How well do first-principles methods describe C3H6MnN4O4 (Pca21)?

Volume
- calculated, r2SCAN+rVV10: 9.18 Å³/atom
- experiment: 9.63 Å³/atom (293 K, diffraction)